Calculated properties

Compound  Symmetry  System  Method  Remark  Result  experimental value
Si7O13  P21  -  r²SCAN  -  ρ 2.17 g/cm³; ΔE vs. competing phases 44 meV per atom; energy of cohesion 6.38 eV atom⁻¹  -
Rh2TaSn  I4/mmm  -  r²SCAN  the magnetic order is undecided  total magnetic moment per atom 0.12 μB/atom  -
Sr$_{3}$Ru(CN)$_{4}$  #160  -  r2SCAN+rVV10  -  total magnetic moment per atom 0.00 μB/atom  -
Hf$_{2}$TiCS$_{2}$  #160  -  r²SCAN  -  atomic volume 14.9 A^3/atom  -
Ca$_{2}$PdTiO$_{6}$  #14  -  r²SCAN  -  ΔH$_{f}$ -2.55 eV atom⁻¹  -
CsPdH$_{4}$  #63  -  r2SCAN+rVV10  -  atomic volume 16.2 A^3/atom  -
PdSeO$_{3}$  #12  -  r2SCAN+rVV10  -  ΔH$_{f}$ -0.70 eV atom⁻¹  -
BaSrHfZrO$_{6}$  #99  -  HSE  -  calculated band gap E$_{g}$ 4.94 eV  -
Ca$_{2}$PdH$_{4}$  #139  temperature: 600, bands: hse06, doping: 20  Boltzmann transport at a constant relaxation time (r2SCAN's bands fitted to HSE06's, with spin-orbit coupling)  -  constant-relaxation-time thermoelectric power for 10²⁰ electrons/cm³ at 600 K -228 uV/K; electron m*$_{cond}$ at n = 10²⁰ cm⁻³ and 600 K 0.29 m0; Fermi surface complexity factor at 600 K for an electron concentration of 10²⁰ cm⁻³ 9.9; maximum n-type power factor at 600 K (τ = 10 fs) 56.3 μW/(cm K²); best-axis power factor S²σ at optimal electron doping at 600 K for a relaxation time of 10 fs 84.3 μW/(cm K²); n-type PF_best/PF_worst at 600 K and the optimal doping for the best axis 196.8  -
B$_{2}$As$_{4}$O$_{9}$  #173  -  HSE  -  calculated band gap E$_{g}$ 4.72 eV  -
PdIn  P6/mmm  -  r2SCAN+rVV10  -  largest plasma energy ħω_p along any direction 8.30 eV; difference between the maximum and minimum plasma frequencies 4.81 eV  -
BeHfSe$_{3}$  #36  -  rev-vdW-DF2  -  ρ 6.20 g/cm³; ΔE vs. competing phases 116 meV per atom  -
BS2  Cm  -  r²SCAN  -  ΔH$_{f}$ -0.43 eV atom⁻¹  -
Y$_{2}$RuI$_{2}$  #164  -  r2SCAN+rVV10  -  total magnetic moment per atom 0.01 μB/atom  -
Sc2FeH2  I4/mmm  -  r²SCAN  -  ΔH$_{f}$ -0.34 eV atom⁻¹  -
Ca$_{2}$P$_{2}$Se$_{6}$  #14  gap: HSE06, wavelength: 589, thickness: 500  r2SCAN with spin-orbit coupling, by independent particles and with the shift to HSE06's gap, at 589 nm  -  refractive index at 589 nm including spin-orbit coupling (for photon energies below the direct gap) 2.67; optical birefringence at λ = 589 nm (spin-orbit interaction included, provided ħω is below the direct bandgap) 0.093  -
Ni$_{3}$InC  #221  -  r²SCAN  -  ΔH$_{f}$ -0.05 eV atom⁻¹  -
LuHBr  #129  -  r2SCAN+rVV10, for the best-conducting or the mean polarisation  -  interband onset energy (interband ε₂ = 1, best-conducting or average polarisation) 1.13 eV; E$_{pl}$ of the lowest plasmon mode (best-conducting or average polarization) 1.05 eV  -
chalcopyrite ZnSnAs$_{2}$  -  -  r²SCAN  -  total magnetic moment per atom 0.00 μB/atom  -
LaNi5Sb3  P4/mmm  -  r²SCAN  -  total magnetic moment per atom 0.00 μB/atom  -
YZn$_{5}$  #191  -  r²SCAN  -  atomic volume 16.5 A^3/atom  volume 17.00 Å³/atom (diffraction)
BaIn$_{4}$Sn$_{4}$  #139  -  r2SCAN+rVV10  -  atomic volume 29.3 A^3/atom  -
Nb$_{2}$NS$_{2}$  #164  -  DFT-LDA  -  ρ 5.79 g/cm³; total DOS at the Fermi energy 0.34 per eV per atom  -
NaTi$_{2}$CO$_{2}$  #164  -  r²SCAN  -  ΔH$_{f}$ -2.20 eV atom⁻¹  -
Nd$_{5}$Sb$_{3}$  #193  -  r2SCAN+rVV10  -  atomic volume 30.3 A^3/atom  -
Ni$_{2}$BeSi$_{2}$  #164  -  r²SCAN  -  phonon-limited resistivity at room temperature along the most conductive direction (r2SCAN) 6.13 μΩ-cm; resistivity anisotropy ρ$_{max}$/ρ$_{min}$ (r2SCAN) 1.22; r2SCAN electron-phonon resistivity at 77 K in the Ziman approximation 0.51 μΩ-cm; temperature coefficient of resistivity (TCR) due to electron-phonon scattering at room temperature 0.43 % per K; electron transport lifetime τ$_{tr}$ at room temperature (Drude model, r2SCAN) 24.7 fs; intraband plasma energy at the r2SCAN level 5.33 eV  -
Ag$_{4}$SiO$_{4}$  #86  -  r²SCAN  -  electron DOS mass 0.85 m0; effective electron mass m$_{n}$* in the direction of lowest mass 0.74 m0; maximum directional electron effective mass 1.18 m0; energy separation to the next conduction band at the CBM 0.86 eV; DOS effective mass m$_{d}$* for holes 2.07 m0; effective hole mass m$_{h}$* along the direction of smallest mass 1.21 m0  -
ZnHf$_{2}$N$_{3}$  #160  wavelength: 633, thickness: 10  PBEsol, for the best-conducting or the mean polarisation  -  E$_{pl}$ of the lowest plasmon mode (best-conducting or average polarization) 1.51 eV; interband onset energy (interband ε₂ = 1, best-conducting or average polarisation) 1.85 eV  -
BaInSbO  #31  -  HSE  -  calculated band gap E$_{g}$ 1.65 eV  -
Ga2TeSe4  I4/m  -  r2SCAN+rVV10  -  static dielectric constant ε$_{0}$ 18.2  -
RuAsTe  P21/c  -  r²SCAN  -  ρ 8.43 g/cm³; energy of cohesion 4.29 eV atom⁻¹  density 8.58 g/cm³ (arsenopyrite type, 298 K, X-ray density)
GaSi6SCl  P3m1  -  vdW-DF-cx  -  ρ 2.57 g/cm³  -